Calculated properties

PbGeSi4N8 (I-4, no. 82), +4.5% shear strain between [100] and [001] by r2SCANh -> calculated smallest direct gap 3.249 eV
ordered Ga0.2In0.6Al0.2N (R3m, no. 160), -0.75% uniaxial strain along [11-20] by HISS -> calculated smallest direct gap 1.840 eV
KAgH3 (I4/mmm) by evGW0@r2SCAN -> calculated smallest direct gap 1.227 eV
zinc-blende BeSe (F-43m, no. 216) by DD-PBE0 -> calculated smallest direct gap 5.523 eV; vs observed: smallest direct gap = 5.5 eV (zincblende, direct gap at zone centre)
SnFBr (P21/m, no. 11) by HSE06 -> calculated smallest direct gap 3.020 eV, hole mass (harmonic mean over directions) 0.466 m_e
Cd2Pb2SeTe3 (Amm2) by HSE06 -> calculated smallest direct gap 1.535 eV, median energy of the optical transitions 4.211 eV
Lu2C2N4O (C2/c, no. 15), -1% biaxial strain in the (001) plane by HSE06 -> calculated smallest direct gap 5.142 eV, energy relative to the unstrained cell 1.903 meV/atom, mean in-plane stress, positive in tension -2.435 GPa
Cd3Be3S2Se4 (P3m1, no. 156) by PBEsol -> calculated smallest direct gap 1.035 eV
CdZnHfSe4 (I-4, no. 82) by PBEsol -> calculated smallest direct gap 1.989 eV
C2HgN2Se2 (P21/c, no. 14) by HSEsol -> calculated smallest direct gap 3.320 eV
BaZn7O8 (P3m1, no. 156) by DD-r2SCANH -> calculated smallest direct gap 3.016 eV
chalcopyrite CuAlTe2, -0.8% uniaxial strain along [100] by HSE12s -> calculated smallest direct gap 2.360 eV; vs observed: unstrained CuAlTe2 (I-42d): band gap = 2.06 eV (approximate)
C5H5Br2N (Pca21, no. 29), at 1.5 GPa by DD-RSH-CAM -> calculated smallest direct gap 4.960 eV
chalcopyrite CuInS2 (I-42d, no. 122) by HSE06 -> calculated smallest direct gap 1.213 eV, median energy of the optical transitions 5.246 eV; vs observed: band gap = 1.53 eV (bulk)
C3H7PO2 (P-1, no. 2), at 4 GPa by HSE06+D3 -> calculated smallest direct gap 5.247 eV, hole mass (harmonic mean over directions) 1.704 m_e
beta-quartz GeO2 by evGW0@r2SCAN -> calculated smallest direct gap 7.088 eV; vs observed: GeO2 (rutile, P42/mnm): band gap = 4.68 eV (10 K, optical absorption)